Sc3Ga2AlN6 (space group Cm), +1.6% biaxial strain in the (100) plane, other dimensions held by DFT (PBEsol) => calculated smallest valence-to-conduction band gap at the same k-point 2.159 eV
zinc-blende InSb, (001) in-plane biaxial strain of +3%, no out-of-plane cell relaxation by revTPSS => E_strained − E_unstrained 14.27 meV/atom, mean in-plane stress σ_∥ (positive = tensile) 2.385 GPa
Ni₆SbTe₂ (space group I4mm), under +3.38% shear between [001] and [100] by DFT (PBEsol) => mean NN distance 2.506 Å, shortest Te–neighbor distance in the first coordination shell 2.451 Å, largest Te–ligand distance in the first coordination shell 2.673 Å
InGaAlP₃ (space group Cm), ε_[010] = -1.5%, uniaxial by GFN1-xTB (tight binding) => E_strained − E_unstrained 1.539 meV/atom, uniaxial stress (tension positive) -1.416 GPa
Mg4CdZnO6 (space group P2/m), at 12 GPa by HSE06@PBE => calculated smallest valence-to-conduction band gap at the same k-point 4.660 eV
anatase TiO₂ (space group I4₁/amd), (100) in-plane biaxial strain of +3%, no out-of-plane cell relaxation by r2SCAN meta-GGA (remark: doubtful) => hole effective mass (harmonic mean over directions) 1.548 m0; vs observed: unstrained TiO2 (anatase, I41/amd): hole mass = 0.8 m_e (298 K)
Ca₂ZnO₂Cl₂ (space group I4/mmm), at p = 5 GPa by DFT (PBEsol) => volume strain ε_V -5.914 %
CuMnO₂ (space group P-1), +2.4% isotropic strain within the (100) plane by DFT (PBEsol) => hole effective mass (harmonic mean over directions) 1.963 m0, largest on-site spin moment 3.484 μ_B, E_strained − E_unstrained 8.491 meV/atom, mean in-plane stress σ_∥ (positive = tensile) 5.171 GPa; vs observed: unstrained CuMnO2 (triclinic, magnetically ordered, P-1): ordered moment = 3.05 μB (powder, for Mn, earlier neutron diffraction)